Crystal  Symmetry  System  Theory  Result  measured
monoclinic SbBr3  C2/m, No. 12  -  PBE+D3(BJ)  volume 33.8 Å³/atom  SbBr3 (P212121): volume 34.39 Å³/atom (diffraction)
cubic lead niobium oxide PbNbO3  Pm-3m, No. 221  -  DFT (PBEsol)  volume 13.2 Å³/atom  -
Pt4AlTlP3I3  P3m1  -  PET-OMAD-S (machine-learned potential)  C44 24.63 GPa; max. Γ phonon freq. (computed cell) 354.9 cm-1  -
wurtzite GaAs (10-10)  -  13.9 Å slab  DFT (PBEsol)  theoretical bandgap 0.82 eV  bulk GaAs (cubic, F-43m): band gap 1.42 eV (direct)